Simulation summary

LDA run on rhombohedral Na4KF5 (R-3m, #166) finished: volume per atom = 12.3 Å³ per atom
PBEsol run on orthorhombic Al2ScB2N5 (Imm2, #44) finished: static k value = 19.0
mBEEF run on cubic CdSrCs2Cl6 (Fm-3m, #225), +1.6% equibiaxial strain in (110) finished: volume per atom = 34.1 Å³ per atom
rVV10 run on Hf2TaSe4Te2 (P3m1), +1% uniaxial strain along [1-100], other dimensions held finished: lowest zone-center optical phonon frequency (negative if imaginary) = 17.33 cm^-1
PBEsol run on RbLi2H3 (Immm) finished: calculated energy gap = 2.61 eV
HSE06 run on monoclinic scandium disilicate (P2_1/c, #14) finished: calculated minimum direct energy gap = 6.933 eV
DD-r2SCANH run on orthorhombic cadmium stannate, +1.2% equibiaxial strain in (100) finished: calculated minimum direct energy gap = 2.800 eV
r²SCAN run on RbNaCdF6 (P312) (remark: doubtful: two programs disagree under PBEsol) finished: c-axis lattice parameter = 5.871 Å, shortest bond length from F to its first coordination sphere = 2.053 Å
PBEsol run on ZrSnS4 (I-4) finished: static k value = 10.3
evGW0@r2SCAN run on KCd2InSe2S2 (Fmm2) finished: calculated energy gap = 2.21 eV
r²SCAN run on tetragonal Al4Cu2Fe (I4/mmm, #139) finished: cell parameter a = 4.056 Å, c-axis lattice parameter = 11.67 Å, mass density = 5.032 g cm⁻³, mean nearest-neighbor separation = 2.444 Å
LDA run on monoclinic Zn3HgS4 (Cm, #8), at 2 GPa finished: calculated energy gap = 1.40 eV
LDA run on monoclinic Pt2P3N (P2_1, #4), uniaxial strain ∥ [010]: -3% finished: calculated minimum direct energy gap = 0.744 eV
HSE06 run on monoclinic K2S2O5 (P2_1/m, #11) finished: volume per atom = 18.2 Å³ per atom [experiment: volume = 17.50 Å³/atom (diffraction)]
rigid-ion Morse (force field) run on tetragonal ZnMgO2 (P4/mmm, #123), 3/3 superlattice finished: volume per atom = 9.3 Å³ per atom
r2SCAN+rVV10 run on monoclinic Al2Ni (P2_1/m, #11) finished: volume per atom = 13.2 Å³ per atom